Compound  Space group  Case  Method  Remark  Result  lab value
α-cristobalite SiO2  -  at 6 GPa  PBE  -  hole eff. mass (directional harmonic avg.) 1.786 m_e  -
β-Ge3N4  P63/m  -  r2SCAN  without LO-TO splitting  maximum zone-center phonon frequency (no LO-TO splitting) 916 1/cm  Ge3N4 (Fd-3m): highest zone-centre phonon 854 cm⁻¹ (polycrystal, Raman)
nickel chromium oxide NiCr2O4  Imma, orthorhombic  -  PET-OMat-S (machine-learned potential)  doubtful  average volume per atom 10.9 A^3/atom  NiCr2O4 (I41/amd): volume 10.22 Å³/atom (200 K, diffraction)
Zr4CAs4  I4/mmm, tetragonal  at 3 GPa  PBEsol  -  average volume per atom 24.8 A^3/atom  -
lanthanum bismuth aluminum oxide LaBiAl2O6  I-42m, tetragonal  -  PET-OMat-S (machine-learned potential)  -  average volume per atom 11.1 A^3/atom  -
Sn3SiGe4  P3m1, trigonal  -  PBE  -  lowest optical phonon frequency at Γ (imaginary shown as negative) 29.85 1/cm  -
tin cadmium oxide SnCdO2  P21/m, monoclinic  -  LDA  doubtful  calculated lowest direct bandgap 0.954 eV  -
MnCa4S5  P-6m2  -  PBEsol  -  largest local magnetic moment (spin contribution) 4.299 μ_B  -
Ni5Au3  I4/mmm  -  SevenNet-0 (machine-learned potential)  -  lowest optical phonon frequency at Γ (imaginary shown as negative) -50.10 1/cm  -
molybdenum rhenium telluride MoReTe4  P-6m2, hexagonal  -  SCAN  -  DOS within ~0.2 eV of EF 0.567 states/eV per atom  -
tungsten molybdenum sulfide WMoS6  P4/mmm, tetragonal  -  r2SCAN  doubtful  DOS within ~0.2 eV of EF 0.599 states/eV per atom  -
CuGaBTe4  I-4, tetragonal  -2% uniaxial strain along [001]  AM05  -  average volume per atom 25.7 A^3/atom  -
GaTiO3  Pm-3m  -  PBE  -  crystal density 4.724 g cm⁻³; average nearest-neighbor distance 2.098 angstrom; unit-cell parameter a 3.875 angstrom; average nearest-neighbor distance at the 12-coordinate Ga site 2.740 angstrom  -
zirconium vanadium sulfide ZrVS4  Pc, monoclinic  no spin  r2SCAN  doubtful: it includes the strain energy of another functional's geometry  energy relative to the ferromagnetically initialized configuration 475.3 meV per V atom  -
zirconium sulfide ZrS2  P-3m1, trigonal  -  LDA  -  Hill shear modulus 31.65 GPa; E_Hill 77.03 GPa; elastic stiffness coefficient c11 151.9 GPa; elastic stiffness coefficient c12 29.75 GPa; elastic stiffness coefficient c13 11.13 GPa  -
Ba2F3Cl  R3m  -  SevenNet-0 (machine-learned potential)  -  lowest optical phonon frequency at Γ (imaginary shown as negative) 50.05 1/cm  -